Computed values

Compound & Space group & Case & observed & Functional & V/N [Å3/atom] \\
\hline
Nb$_{8}$Co$_{4}$SnSb$_{3}$ & Cm, No. 8 & -3.6% biaxial strain parallel to (100) & - & MACE-MPA-0 (machine-learned potential) & 17.1 \\
Pb$_{3}$SnSe$_{4}$ & C2/m, No. 12 & external pressure of 3 GPa & - & r²SCAN & 27.5 \\
K2AgAuS2 & C2/m & - & - & HSE06 & 28.1 \\
Zr$_{4}$SnSe$_{6}$Te$_{4}$ & P3m1, No. 156 & - & - & rev-vdW-DF2 & 27.5 \\
manganese monosulfide & I$\bar{4}$m2, No. 119 & - & MnS (F-43m): volume 21.95 Å³/atom (diffraction) & LDA & 17.5 \\
PbNbNO$_{2}$ & P4/mmm, No. 123 & - & - & LDA & 12.9 \\
chalcopyrite zinc germanium diarsenide & - & +3% biaxial strain parallel to (100) & unstrained ZnGeAs2 (I-42d): volume 22.40 Å³/atom (diffraction) & HSE06 & 23.4 \\
barium titanium oxide & I4/m, No. 87 & - & BaTiO3 (R3m): volume 12.85 Å³/atom (diffraction) & r²SCAN & 15.3 \\
Ge$_{7}$Si$_{2}$C & R3m, No. 160 & external pressure of 6 GPa & - & GFN1-xTB (tight binding) & 20.0 \\
YGaN$_{2}$ & R$\bar{3}$m, No. 166 & - & - & r²SCAN0 & 11.8 \\
WNi$_{4}$ & I4/m, No. 87 & - & volume 11.67 Å³/atom (diffraction) & PET-OMat-S (machine-learned potential) & 11.7 \\
InGa$_{5}$AsSb$_{5}$ & P3m1, No. 156 & - & - & PBEsol & 28.5 \\
Rb$_{3}$SbF$_{6}$ & R3, No. 146 & +1% biaxial strain parallel to (0001) & - & r²SCAN & 20.7 \\
PdPt$_{2}$NiGe$_{2}$ & P3m1, No. 156 & external pressure of 3 GPa & - & PET-OMat-S (machine-learned potential) & 15.0 \\
NiAgCu$_{2}$In$_{2}$ & P3m1, No. 156 & - & - & HSEsol & 15.0 \\
AlSeCl & Pmmn, No. 59 & - & - & rev-vdW-DF2 & 21.7 \\
Cr3Si-type V$_{3}$Ge & - & ε_[110] = +0.5%, uniaxial & unstrained V3Ge (Pm-3n): volume 13.55 Å³/atom (diffraction) & PBEsol & 13.0 \\
Fe$_{3}$CoPt$_{2}$ & P2/m, No. 10 & -3.6% biaxial strain parallel to (010) & - & EAM (force field) & 11.9 \\
NiB$_{4}$ & R$\bar{3}$m, No. 166 & -0.8% biaxial strain parallel to (0001) & - & OFR2 & 7.2 \\
Ta$_{2}$NbIr$_{3}$Ga$_{3}$ & Ama2, No. 40 & - & - & PET-OMat-S (machine-learned potential) & 15.8 \\
K$_{2}$SrZn$_{2}$Se$_{3}$S & P1, No. 1 & P1-type order, 41% pairs of dissimilar atoms & - & SevenNet-0 (machine-learned potential) & 28.6 \\
Hf$_{2}$TiSe$_{3}$Te$_{3}$ & Cm, No. 8 & - & - & r²SCAN+rVV10 & 27.1 \\
V2Nb2C3 & C2/m & - & - & r²SCAN & 11.2 \\
La$_{3}$Cd$_{2}$Sn$_{4}$ & C2/m, No. 12 & - & - & HSE06 & 28.8 \\